Computed values

1. cubic BaF2 (Fm-3m), -1.6% biaxial strain in the (110) plane: G0W0+BSE binding energy of the first direct exciton 1.239 eV, lowest bright exciton energy 8.716 eV, refractive index n at 589 nm with electron-hole interaction 1.584 [experiment: unstrained BaF2 (Fm-3m): refractive index = 1.475 (at 589 nm, 298 K)]
2. hexagonal AsC2SbZr4 (P-6m2, No. 187): r²SCAN ρph(300 K) in the ab plane 63.09 μΩ-cm, c-axis electron-phonon resistivity at 300 K 243.8 μΩ-cm, e-ph coupling constant 0.997, electron MFP at 300 K 2.293 nm
3. CsCl-type SrTe: PBEsol (remark: without LO-TO splitting) ω_max(Γ) 79 cm-1
4. Mg2TiGa (P4/mmm): r²SCAN crystallographic density Dx 3.880 g/cm3, average distance from each atom to its closest neighbor 2.868 Å, cell parameter a 4.056 Å, c 4.324 Å, mean Ga-site bond distance (CN = 12) 2.932 Å
5. monoclinic O3Y2, under uniaxial strain of +0.75% in the [100] direction: DD-RSH-CAM computed direct gap Eg,dir 7.302 eV [experiment: unstrained O3Y2 (bixbyite, Ia-3): band gap = 5.5 eV]
6. trigonal Ba2CaTe3 (P-3m1, No. 164): PBEsol static εr 12.9
7. orthorhombic CaO2 (Cmcm, No. 63): r²SCAN+D3(BJ) cell volume per atom 13.7 Å^3/atom
8. orthorhombic BaCaCdP2 (Cmc21, No. 36): PBEsol (remark: doubtful) ε∞ (isotropic average) 10.20, isotropic average of the lattice thermal conductivity tensor at 300 K 2.706 W/(m K), average lattice thermal conductivity of the isotopically pure crystal at 300 K 2.727 W/(m K), zero-frequency electronic refractive index (directional average) 3.194
9. orthorhombic FLuS (Cmcm, No. 63): PBEsol ε∞ (isotropic average) 6.017, zero-frequency electronic refractive index (directional average) 2.453
10. trigonal BrFeNaO6 (P312, No. 149): GW (G0W0 from r²SCAN) computed energy gap 1.45 eV
11. rhombohedral Bi2Ca3H3SbZn3 (R3, No. 146): PET-MAD-S 1.6+D3(BJ) (machine-learned potential) polycrystalline shear modulus in the Voigt-Reuss-Hill approximation 27.70 GPa, modulus of elasticity (Hill average) 69.44 GPa, maximum zone-centre phonon frequency ω_max of the modelled cell 1404 cm-1, CaZnSbH–CaZnBiH mixing energy (P3m1 endmembers as reference) 0.056 meV/atom, Voigt-Reuss-Hill Poisson ratio ν_VRH 0.254, polycrystalline P-wave velocity 3.733 km/s
12. AgCu5Sn2 (Amm2): HSE06 computed energy gap 0.00 eV
13. hexagonal Mo2Se2Te4W (P-6m2, No. 187), (0001)-plane biaxial strain: -4.5%, cell clamped out of plane: LDA E_strain 63.32 meV/atom, mean in-plane stress σ∥ (positive = tensile) -10.63 GPa
14. hexagonal Pt2TeY2 (P-6m2, No. 187): HSE06 cell volume per atom 25.8 Å^3/atom
15. tetragonal Cu2LiS4Sb (I-42m, No. 121): r²SCAN computed energy gap 0.41 eV
16. MgLaScCd (F-43m), +2% uniaxial strain along [100], other dimensions held: r²SCAN lowest optical phonon frequency at Γ (imaginary shown as negative) 89.05 cm-1
17. monoclinic CoRhTa (C2/m, No. 12), -1.5% (001) biaxial strain: PBEsol cell volume per atom 13.4 Å^3/atom
18. tetragonal TiW3 (P4/mmm, No. 123): LDA cell volume per atom 15.2 Å^3/atom
19. Fe4RuIrAl6 (I4/mmm): SevenNet-l3i5 (machine-learned potential) Debye temperature from elastic wave velocities 517.4 K
20. tetragonal AgPtZn2 (P4/mmm, No. 123): PBEsol (remark: doubtful) mean Fermi velocity ⟨vF⟩ 9.700 10⁵ m/s
21. cubic CoFeRhSi (F-43m, No. 216), under uniaxial strain of -1% in the [001] direction: SCAN+rVV10 total magnetic moment per atom 1.38 Bohr magnetons per atom
22. rhombohedral Al3Nb2Ni (R-3m, No. 166): HSE06 bulk modulus B0 171 GPa
23. triclinic BaGa2Se6Si (P1, No. 1): r²SCAN cell parameter a 6.471 Å, b-axis lattice constant 6.572 Å, c 6.723 Å, crystallographic density Dx 4.802 g/cm3, average distance from each atom to its closest neighbor 2.440 Å, mean bond length at the Ga site for 4-fold coordination 2.413 Å [experiment: BaGa2Se6Si (trigonal, R3): density = 4.984 g/cm³ (X-ray density)]
24. rhombohedral BeCd4SSe4 (R3m, No. 160): PBEsol electron effective mass m* 0.09 m_0
25. cubic ordered Al0.25In0.75N (P-43m, No. 215): MACE-MPA-0 (machine-learned potential) lowest optical phonon frequency at Γ (imaginary shown as negative) 115.2 cm-1
26. orthorhombic Ca2MgTe3 (Cmcm, No. 63): HSE06 computed energy gap 2.67 eV
27. rhombohedral Ga2In2N3Sb (R3m, No. 160): HSE12 computed energy gap 0.00 eV
28. η-Ti3N2 (R-3m), at 10 GPa: LDA cell volume per atom 10.3 Å^3/atom
29. orthorhombic GeMgNP (I212121, No. 24): PET-OMAD-S (machine-learned potential) bulk modulus B0 89 GPa
30. monoclinic ordered Mg0.5Hg0.25Zn0.25Se0.25Te0.75 (Cm, No. 8): PBEsol computed energy gap 0.46 eV
31. TaNbMn2 (P4/mmm): BEEF-vdW Debye temperature from elastic wave velocities 424.8 K
32. 3R-AgGaO2, shear strain of +4.5% between the [11-20] and [0001] directions: PET-OMAD-S+D3(BJ) (machine-learned potential) lowest optical phonon frequency at Γ (imaginary shown as negative) 73.95 cm-1